{"compound": "AsKO3", "space_group": "P-1, #2", "method": "r2SCAN", "K_0 [GPa]": 23}
{"compound": "Ba3MoO6", "space_group": "P21/c", "method": "r2SCAN+U", "K_0 [GPa]": 103}
{"compound": "InS2Zr", "space_group": "P-3m1, #164", "method": "r2SCAN", "K_0 [GPa]": 37}
{"compound": "CaGeRh", "space_group": "P4/nmm, #129", "method": "r2SCAN", "K_0 [GPa]": 75}
{"compound": "Magnéli phase V5O9", "space_group": "P-1", "method": "r2SCAN", "K_0 [GPa]": 213}
{"compound": "ordered CdTe0.25Se0.75", "space_group": "R3m, #160", "method": "r2SCAN+rVV10", "K_0 [GPa]": 50}
{"compound": "rock-salt NPa", "method": "r2SCAN", "K_0 [GPa]": 234}
{"compound": "N2ScZr", "space_group": "R-3m, #166", "method": "r2SCAN", "K_0 [GPa]": 237}
{"compound": "GdNbRu2", "space_group": "P4/mmm, #123", "method": "r2SCAN", "K_0 [GPa]": 161}
{"compound": "Mn2FeGa3", "space_group": "Cmce", "method": "r2SCAN", "K_0 [GPa]": 113}
{"compound": "Ba2SnTl3", "space_group": "Cm, #8", "method": "r2SCAN", "K_0 [GPa]": 30}
{"compound": "La4Mg3Rh2", "space_group": "P2/m, #10", "method": "r2SCAN", "K_0 [GPa]": 41}
{"compound": "B4O11Sc2Sr2", "space_group": "P-1, #2", "method": "r2SCAN+rVV10", "K_0 [GPa]": 117}
{"compound": "rock-salt STh", "method": "r2SCAN", "K_0 [GPa]": 124, "measured": "bulk modulus = 145 GPa (static compression)"}
{"compound": "NbO8V3", "space_group": "Cm, #8", "method": "r2SCAN+U", "K_0 [GPa]": 166}
{"compound": "Ba8Nb7O24", "space_group": "P-3m1, #164", "method": "r2SCAN", "K_0 [GPa]": 141}
{"compound": "orthorhombic GeSe", "method": "r2SCAN+rVV10", "K_0 [GPa]": 29, "measured": "bulk modulus = 37.9 GPa"}
{"compound": "CCaRu2Si", "space_group": "Cmcm, #63", "method": "r2SCAN", "K_0 [GPa]": 168}
{"compound": "Ba2MgO3", "space_group": "C2/c, #15", "method": "r2SCAN", "K_0 [GPa]": 78}
{"compound": "NpRu2Si2", "space_group": "I4/mmm, #139", "method": "r2SCAN", "K_0 [GPa]": 151}
{"compound": "CuMgInTe3", "space_group": "I-42d", "method": "r2SCAN", "K_0 [GPa]": 45}
{"compound": "Ba2La2O5", "space_group": "Pbam, #55", "method": "r2SCAN", "K_0 [GPa]": 70}
{"compound": "ordered TiGe0.25Si1.75", "space_group": "I2_12_12_1, #24", "method": "r2SCAN", "K_0 [GPa]": 146}
{"compound": "AsDy4S3", "space_group": "Pm-3m, #221", "method": "r2SCAN", "K_0 [GPa]": 99}
{"compound": "AlGdNi", "space_group": "P-62m, #189", "method": "r2SCAN", "K_0 [GPa]": 94}
{"compound": "SrGaP", "space_group": "Cmcm", "method": "r2SCAN", "K_0 [GPa]": 55}
{"compound": "alpha-AsMn", "method": "r2SCAN", "K_0 [GPa]": 69, "measured": "bulk modulus = 28.8 GPa (single crystal, Reuss value from compliances measured by Dörfler and Bärner)"}
{"compound": "GeHfTe3", "space_group": "Pnma, #62", "method": "r2SCAN+rVV10", "K_0 [GPa]": 22}
{"compound": "NiSiZr2", "space_group": "P2_1/m, #11", "method": "r2SCAN", "K_0 [GPa]": 143}
{"compound": "Co5Fe4", "space_group": "I4/mmm, #139", "method": "r2SCAN", "K_0 [GPa]": 197}
{"compound": "RaAl4O7", "space_group": "Pnma", "method": "r2SCAN", "K_0 [GPa]": 58}
{"compound": "TaVW", "space_group": "Imma, #74", "method": "r2SCAN", "K_0 [GPa]": 244}